1. trigonal platinum ditelluride (P-3m1, #164): revTPSS theoretical band gap 0.0 eV [experiment: PtTe2 (layered 1T, P-3m1): band gap = 0.5 eV (monolayer, scanning tunneling spectroscopy)]
2. Pb2Si3 (Cm), on the lattice of Sn2Si3: DFT (PBEsol) theoretical band gap 0.0 eV
3. hexagonal Al1 Ga1 N2 (P-6m2, #187): PBE+D2 theoretical band gap 1.6 eV
4. trigonal Hf1 Nb1 S6 Zr1 (P3m1, #156), strained +2.4% in shear between [1-100] and [11-20]: PBE+D3(BJ) theoretical band gap 0.0 eV
5. orthorhombic Hf3 Ni2 Si3 (Cmcm, #63), +1.5% equibiaxial strain in (001): DFT (LDA) theoretical band gap 0.0 eV
6. orthorhombic Co1 O5 Sr1 Y2 (Immm, #71), spin-unpolarized: revPBE theoretical band gap 0.0 eV
7. hexagonal Hf3 N8 Si3 (P-6, #174): DFT (r2SCAN) theoretical band gap 2.8 eV
8. BaSrTi2O6 (Amm2), on the lattice of BaSrZr2O6: HSEsol theoretical band gap 3.9 eV [experiment: Ba0.5Sr0.5TiO3 (alloy, Pm-3m): optical gap = 3.96 eV (film)]